Computed values

ZnTiHf3 (space group Cmcm, No. 63)
functional: DFT (PBEsol)
remark: doubtful: it relaxed to a cell whose proportions differ from the given one's by over 8%
heat of formation: -0.05 eV/atom

Pt2ScLaGe2 (space group P-3m1, No. 164)
functional: DFT (PBEsol)
lowest zone-center optical phonon frequency (negative if imaginary): 55.37 cm^-1

In8Cu4Ca (space group C2/m, No. 12), neutral missing Cu atom (v_Cu), 26-atom cell, from the pure elements
functional: DFT (r2SCAN)
formation enthalpy: -0.19 eV

Cd3Mg2Te5 (space group Imm2, No. 44), (100) facet, 9.2 Å film
functional: hybrid DFT (HSE06)
theoretical electronic band gap: 2.66 eV
lab value: Cd0.6Mg0.4Te (alloy, F-43m): band gap 2.35 eV (film, 5 K)

InCu2S3 (space group Cm, No. 8)
functional: r2SCAN+SOC
theoretical electronic band gap: 0.00 eV

chalcopyrite copper aluminum disulfide
functional: DFT (r2SCAN)
heat of formation: -0.99 eV/atom

BiAg3Se4 (space group I-42m, No. 121), Mg on the Ag site (Mg_Ag) (site 1 of 2), 1 in 12
functional: PET-OMat-S (machine-learned potential)
energy of substitution: -2.26 eV

SnIn2GeO7 (space group Cm, No. 8)
functional: hybrid DFT (HSE06)
D_calc: 5.811 g cm⁻³
avg. NN distance rNN: 1.879 Å
lattice parameter a: 6.628 Å
lattice constant b: 8.997 Å
cell length c: 5.210 Å
lattice parameter β (conventional cell): 101.4 deg

AlGa6As4Sb3 (space group Cm, No. 8), Bi on the Sb site (Bi_Sb) (site 3 of 3), 1 in 9
functional: DFT (r2SCAN)
lattice parameter a: 7.206 Å
lattice constant b: 4.161 Å
cell length c: 23.92 Å
average nearest-neighbor distance at the 4-coordinate dopant site: 2.667 Å
relative variation of the volume per atom: 0.504 %

SbAsTe3 (space group C2/m, No. 12), two-dimensional (2D) nanosheet, 2 layers
functional: r2SCAN+D3(BJ)
energy of cleavage: 0.42 J/m2

IrO2 (space group P42/mnm), Pb substituting for Ir, 1 in 8
functional: DFT (PBEsol)
density of electronic states g(E) within roughly 0.4 eV on either side of the Fermi level: 0.462 states/eV per atom

InTa3 (space group Pm-3n, No. 223), neutral Ta-on-In antisite defect (Ta_In), 32-atom cell
functional: hybrid DFT (HSE06)
density of electronic states g(E) within roughly 0.4 eV on either side of the Fermi level: 0.901 states/eV per atom